Task: estimate the HSE result for hexagonal TiZrSnC (space group P6_3mc).
Answer: average volume per atom 16.2 A^3/atom

Q: What does GGA-PBEsol give for SrZrO3 (space group R3c)?
A: The average volume per atom is 13.7 A^3/atom.
Experimentally, SrZrO3 (Pnma) has a volume of 13.79 Å³/atom (diffraction).

Task: estimate the SevenNet-0 (machine-learned potential) result for chalcopyrite CuAlSe2 (space group I-42d) (-2% biaxial strain in the (100) plane).
Answer: average volume per atom 21.9 A^3/atom
In the lab, unstrained CuAlSe2 (I-42d) shows a volume of 21.54 Å³/atom (diffraction).

Q: What does MACE-MPA-0 (machine-learned potential) give for Sr4Mn4Sn3Ge (space group I4mm) (remark: not the ground state)?
A: The average volume per atom is 26.8 A^3/atom.

Task: estimate the GGA-PBEsol result for monoclinic LiHClBr (space group Cm).
Answer: average volume per atom 22.1 A^3/atom

Task: estimate the PET-OMat-S (machine-learned potential) result for Cr6AlGaN2 (space group Fm-3m).
Answer: average volume per atom 11.3 A^3/atom

Task: estimate the LDA result for rhombohedral AgGaS2 (space group R3m).
Answer: average volume per atom 18.0 A^3/atom
When AgGaS2 (I-42d) is measured, the volume is 21.30 Å³/atom (diffraction).

Task: estimate the HSE result for hexagonal Ta3TiV2N6 (space group P-6).
Answer: average volume per atom 10.3 A^3/atom

Task: estimate the GGA-PBEsol result for tetragonal ordered Mg0.6Zn0.4Se (space group I-4m2).
Answer: average volume per atom 24.6 A^3/atom

Q: What does GGA-PBEsol give for tetragonal ordered LiMg0.5Zn0.5As (space group P-4m2)?
A: The average volume per atom is 18.2 A^3/atom.

Task: estimate the HSE result for MnNi3Ga2 (space group P-3m1) (+0.75% biaxial strain in the (0001) plane) (remark: doubtful).
Answer: average volume per atom 12.5 A^3/atom

Q: What does GGA-PBEsol give for cubic NbRhCo4 (space group F-43m)?
A: The average volume per atom is 12.0 A^3/atom.